Computed values

compound	symmetry	case	theory	remark	result	measured
monoclinic Ge3Sb2Se6	No. 8	silicon at the antimony position (site 1 of 2), site fraction 1/6	r2SCAN+rVV10	-	lattice parameter along the a axis 6.750 Å; b 3.899 Å; length of lattice vector c 20.61 Å; average distance from the impurity site to the 6 nearest atoms 2.779 Å; per-atom volume change ΔV/V_0 -1.571 %	-
trigonal ordered WSe1.5Te0.5	No. 164	chlorine at the selenium position (site 1 of 3), site fraction 1/18	PET-OMat-S (machine-learned potential)	doubtful: it includes the strain energy of another functional's geometry	substitution energy E_sub 0.57 eV	-
WSeTe	Pnnm	-	rev-vdW-DF2	-	calculated energy gap 0.83 eV	-
tetragonal ordered Ge0.5Si2.5N4	No. 82	carbon at the nitrogen position (next to 1 Ge and 2 Si), site fraction 1/16	DFT (PBEsol)	-	total magnetization of the cell 0.999 Bohr magnetons; max. atomic spin moment m_s 0.348 Bohr magnetons	-
monoclinic ordered Sn0.1Si0.9	No. 8	neutral antisite tin on the silicon sublattice (site 9 of 9), silicon-rich, 30 atoms/cell	DFT (LDA)	doubtful: it includes the strain energy of another functional's geometry	formation enthalpy -0.56 eV	-
trigonal ordered GaSe0.5S0.5	No. 156	freestanding sheet, 2 layers thick	HSE06@PBE	-	calculated energy gap 2.58 eV	-
orthorhombic tridymite (silicon(IV) oxide)	No. 20	(110) face, 13.1-Å-thick slab	r2SCAN+D3(BJ)	-	electron affinity 4.64 eV	SiO2 (phase not stated): electron affinity 0.9 eV
trigonal ordered Mg0.5Zn0.5O (11-20)	No. 156	8.2-Å-thick slab	DFT (PBE)	-	surface formation energy 1.11 J m-2	-
monoclinic Ba4FeNiO8	No. 7	-	DFT (PBEsol)	-	average DOS within approximately ±0.4 eV of the Fermi level 0.382 states/eV per atom; spin polarization P close to the Fermi level 35.40 %; max. atomic spin moment m_s 2.762 Bohr magnetons	-
tetragonal Hf2VRh	No. 123	-	DFT (PBE)	-	average DOS within approximately ±0.2 eV of the Fermi level 1.040 states/eV per atom; mean magnitude of the group velocity on the Fermi surface 3.231 10⁵ m/s	-
tetragonal ordered Ge0.25Si0.75O2	No. 81	arsenic at the oxygen position (next to 2 Si), site fraction 1/16	MS2	-	calculated widest band gap in the vicinity of the Fermi level 1.790 eV; calculated HOMO-LUMO gap 1.587 eV	-
Ti	Fm-3m	-	DFT (PBE)	-	average DOS within approximately ±0.4 eV of the Fermi level 1.704 states/eV per atom; directionally averaged bare plasma frequency 5.779 eV; product of resistivity and electron mean free path, averaged over directions 5.483 10⁻¹⁶ Ω m²	Ti (P63/mmc): plasma energy 2.52 eV (Drude fit by eye to infrared optical constants)